compound & space group & theory & result & experiment \\
\hline
AuGaO$_3$ & Pmma, No. 51 & r²SCAN+rVV10 & lowest zone-centre optical mode frequency 49 cm⁻¹; wavenumber of the highest vibrational mode at the Brillouin zone center with TO–LO splitting 856 cm⁻¹ & - \\
LuAuO$_2$ & P6$_3$/mmc, No. 194 & HSE06 hybrid DFT & calculated E$_g$ (direct) 3.55 eV & - \\
CuAlSn$_2$P$_4$ & I$\bar{4}$, No. 82 & r²SCAN+rVV10 & larger of the average electron and hole effective masses 0.40 m_e & - \\
LaI$_5$ & P2$_1$2$_1$2, No. 18 & r²SCAN+rVV10 & atomic volume 42 Å^3/atom & - \\
AcOI & P4/nmm, No. 129 & HSE06 hybrid DFT & calculated bandgap energy 4.8 eV & - \\
defect chalcopyrite HgGa$_2$S$_4$ & I$\bar{4}$, No. 82 & r2SCAN meta-GGA & mass density 4.85 g/cm³; energy relative to competing phases -28 meV/atom; cohesive energy 3.24 eV/atom & density = 5 g/cm³ (defect chalcopyrite) \\
CsCu$_4$P$_2$ & R$\bar{3}$m, No. 166 & r2SCAN meta-GGA & atomic volume 18 Å^3/atom & - \\
SrCaIBr$_3$ & Pc, No. 7 & HSE06 hybrid DFT & calculated E$_g$ (direct) 5.03 eV; calculated electronic band gap E$_g$ with SOC included 4.80 eV & - \\
Zr$_5$Si$_3$S & P6$_3$/mcm, No. 193 & DFT (PBEsol) & mass density 5.95 g/cm³; total DOS at the Fermi energy 0.35 per eV per atom & - \\
Tm$_2$Ir$_9$B$_6$ & P6/mmm, No. 191 & r²SCAN, Reuss's bound at 300 K & r2SCAN-calculated K$_{Reuss}$ at 300 K 250.8 GPa & - \\
NiSi$_4$ & R$\bar{3}$m, No. 166 & r2SCAN meta-GGA & atomic volume 15 Å^3/atom & - \\
Li$_2$GeO$_3$ & C2/c, No. 15 & PBE0 & atomic volume 8 Å^3/atom & Li2GeO3 (Cmc21): volume = 10.66 Å³/atom (diffraction) \\